{"formula": "Cu3Au-type HfIr3", "xc": "GGA-PBE", "D(E) averaged from about 0.2 eV below to about 0.2 eV above E_F [states/eV per atom]": 0.675, "avg. Fermi velocity v_F [10⁵ m/s]": 5.080}
{"formula": "Na3AsSe3", "sg": "P213", "case": "Si substituting for As, 1 in 4", "xc": "GGA-PBEsol", "energy of substitution [eV]": 0.1}
{"formula": "AsGaInP", "sg": "Cm, No. 8", "xc": "HSE06@PBE", "calculated E_g [eV]": 0.8}
{"formula": "Si2TiZr (010) surface", "sg": "Pmc2_1, No. 26", "case": "t_film = 10.3 Å", "xc": "GGA-PBEsol", "vacuum work function [eV]": 3.8}
{"formula": "BiSbSeTe2", "sg": "R3m", "case": "sheet, 2 layers", "xc": "PBE+D3(BJ)", "mean nearest-neighbour distance [Å]": 3.012, "thickness d from the bottommost to the topmost atom [Å]": 17.05, "mean interlayer d-spacing [Å]": 9.884}
{"formula": "Sb2Se3", "sg": "Pnma", "case": "sheet, 2 layers", "xc": "DFT-LDA", "ionization potential [eV]": 5.1, "observed": "Sb2Se3 (orthorhombic, Pbnm setting, Pnma): ionisation energy 5.13 eV ((100) face, XPS valence band edge and secondary electron cut-off)"}
{"formula": "C4HfNb2Ta", "sg": "Cmmm, No. 65", "xc": "LAK", "D(E) averaged from about 0.4 eV below to about 0.4 eV above E_F [states/eV per atom]": 0.298}
{"formula": "chromium(III) oxide chloride", "sg": "Pmmn, No. 59", "case": "sheet, 1L nanosheet", "xc": "r²SCAN+rVV10", "electron band mass [m_e]": 1.21}
{"formula": "1T-PtSe2", "sg": "P-3m1", "case": "sheet, 4 layers", "xc": "rev-vdW-DF2", "mean nearest-neighbour distance [Å]": 2.530, "thickness d from the bottommost to the topmost atom [Å]": 17.94, "mean interlayer d-spacing [Å]": 5.108}
{"formula": "SnSSe", "sg": "C2/m", "case": "sheet, 1 layer", "xc": "PBEsol+D3(BJ)", "remark": "doubtful", "hole effective mass (harmonic mean over directions) [m_e]": 0.449}
{"formula": "rock-salt KCl", "sg": "Fm-3m", "case": "(001) surface, 12.5 Å film", "xc": "HSE", "EA [eV]": 1.0, "observed": "KCl (Fm-3m): electron affinity 0.413 eV"}
{"formula": "In4S3Te", "case": "sheet", "xc": "PET-OMAD-S (machine-learned potential)", "mixing energy relative to isostructural InS and InTe sheets [meV per atom]": 5.394}